First-principles data

CaCu5-type SrPt5, +2.4% biaxial strain in the (10-10) plane / hybrid DFT (HSE06) (remark: without LO-TO splitting) / top optical phonon: 210 cm-1
InGa3P4 (P3m1), on the lattice of InGa3As4 / hybrid DFT (HSE06) / theoretical band gap: 1.24 eV
Pd (#166) / DFT (r2SCAN) / volume: 15.0 Å³/atom; vs lab value: Pd (Fm-3m): volume 14.71 Å³/atom (diffraction)
Na2RaSnSe4 (#121) / DFT (r2SCAN) / theoretical band gap: 2.31 eV
CsKHgTe (#216) / PET-OMat-S (machine-learned potential) / lowest optical phonon at the zone centre (negative if imaginary): 29.05 cm⁻¹
PbVO2H (P4/mmm) / DFT (r2SCAN) (remark: not the ground state) / volume: 11.7 Å³/atom
CuBC4N4 (#215), -4.5% uniaxial strain along [001] / HSEsol / volume: 15.5 Å³/atom
LaLu3O6 (#31), +2% biaxial strain in the (100) plane, other dimensions held / DFT (r2SCAN) / lowest optical phonon at the zone centre (negative if imaginary): 39.00 cm⁻¹ / mean electronic relative permittivity: 4.519 / long-wavelength refractive index (mean over directions): 2.126
TiAl3-type Pd3In / PET-OMAD-S (machine-learned potential) / lowest optical phonon at the zone centre (negative if imaginary): 132.8 cm⁻¹
In4P3Bi (P-43m), on the lattice of In4As3Bi / PBEsol+D3 (remark: without LO-TO splitting) / top optical phonon: 266 cm-1
27R-SiC, -1% uniaxial strain along [0001] / DD-r²SCANH / theoretical band gap: 3.24 eV; vs lab value: unstrained SiC (6H, P63mc): band gap 2.86 eV (298 K, indirect)
TiTaCu (#129), at 6 GPa / HISS / lowest optical phonon at the zone centre (negative if imaginary): 99.49 cm⁻¹